Simulation summary

Crystal	Symmetry	Case	Method	Average volume per atom [Å³ per atom]	experiment
ZnCdHfGeO$_{6}$	R3, no. 146	+1.5% biaxial strain in the (0001) plane	PET-OMat-S (machine-learned potential)	12	-
Y$_{2}$GeTiO$_{6}$	R32, no. 155	-	PBEsol	14	-
tetragonal BaTiO3	P4mm	-1.5% biaxial strain in the (001) plane	PBEsol	13	unstrained BaTiO3 (P4mm): volume 12.85 Å³/atom (diffraction)
YLuO3	P3m1	+3.6% biaxial strain in the (0001) plane	PBE	14	-